First-principles data

MoPt2 in Immm, orthorhombic by r2SCAN meta-GGA → lattice constant a 2.760 Å, lattice constant b 3.955 Å, lattice constant c 8.305 Å, density 17.81 g/cm³, mean distance to the nearest neighbour 2.729 Å; vs measured: a = 2.748, b = 3.915, c = 8.238 Å (diffraction, on the paper's own axes)